DFT results

crystal  space group  system  functional  remark  result  experiment
CsKBa5Nb8O26  Imm2  -  DFT-r2SCAN  -  volume 15 Å^3/atom  -
La6Zn2O6Te2Se3  Imm2  -  DFT-r2SCAN  -  ρ 6.17 g/cm3; energy relative to competing phases 16 meV per atom; cohesive energy per atom 5.73 eV/atom  -
Mn2GeO6  P-31m  -  DFT-HSE06  -  calculated E_gap 3.0 eV  -
Cu2Sc2O5  Pna21  neutral O vacancy, O-rich  DFT-r2SCAN  -  E_form 3.1 eV  -
NiAl3Si2O10  Pca21  -  DFT-r2SCAN  -  bulk modulus B 159 GPa  -
Li2HfNb6O11  P-3m1  -  r2SCAN0  -  volume 12 Å^3/atom  -
BaLaAlO4  P212121  -  DFT-HSE06  -  calculated direct gap Eg^dir 6.07 eV  -
CsCaSb  P4/nmm  -  r2SCAN+rVV10  -  heat of formation -1.0 eV/atom  -
CoSbTe  Pmn21  -  DFT-r2SCAN  -  shear modulus μ 72 GPa; Young's modulus (Y) 174 GPa  -
zinc orthoperiodate (Zn5I2O12)  Pn-3  -  an optimally tuned hybrid (PBE-based, with a spin-orbit correction)  -  offset of the lowest direct gap above the band gap, calculated with the optimally tuned hybrid 0.00 eV  -
Bi3GaO6  Cmc21  -  DFT-r2SCAN  -  calculated E_gap 3.0 eV  -
Mg2AsBr  R-3m  -  DFT-r2SCAN  -  ρ 3.70 g/cm3; cohesive energy per atom 2.94 eV/atom  -
chalcopyrite LiGaTe2  I-42d  -  the study of doping limits (r2SCAN, against HSE06's band edges)  -  p-type dopability limit above the valence band edge 0.18 eV; n-type Fermi-level pinning position below the conduction band edge 0.85 eV; min(n-type doping limit below CBM, p-type doping limit above VBM) 0.18 eV  -
Sr4CdCl10  I4/m  -  r2SCAN+rVV10  -  volume 27 Å^3/atom  -
TiTaPb  P4/nmm  -  DFT-r2SCAN  -  volume 22 Å^3/atom  -
TlAgCd2Se4  I-42m  -  DFT-r2SCAN  -  heat of formation -0.5 eV/atom  -
Ir3Ga  P63/mmc  -  DFT-r2SCAN  -  heat of formation -0.1 eV/atom  -
SiB31P32  P-43m  interstitial Li  r2SCAN+rVV10  -  single-atom lithium binding energy in the host -1.84 eV; voltage on addition of one Li atom -1.84 V; relaxation volume of one Li interstitial 5.5 Å3; change in the cell's net magnetic moment due to a single lithium interstitial 0.00 Bohr magnetons  -
ZrGeSi  Cmcm  (010) surface plane  DFT-PBEsol  -  surface energy 1.4 J/m²  -
molybdenum mononitride (MoN)  P63/mmc  (10-10) surface plane  DFT-r2SCAN  -  work function 4.8 eV  MoN (phase not stated): work function = 5.33 eV (capacitor top electrode material)
Be3N2  P63/mmc  -  DFT-HSE06  -  calculated E_gap 4.7 eV  Be3N2 (Ia-3): band gap = 3.8 eV (film, ellipsometry)
Y12Co35PdB24  Cmmm  -  DFT-r2SCAN  -  heat of formation -0.4 eV/atom  -
trihafnium tetranitride (Hf3N4)  Pnma  -  an optimally tuned hybrid (PBE-based, with a spin-orbit correction)  -  offset of the lowest direct gap above the band gap, calculated with the optimally tuned hybrid 0.00 eV  -
Dy10TiSi9O34  Cm  (001) surface  DFT-r2SCAN  may be polar  surface energy 1.6 J/m²  -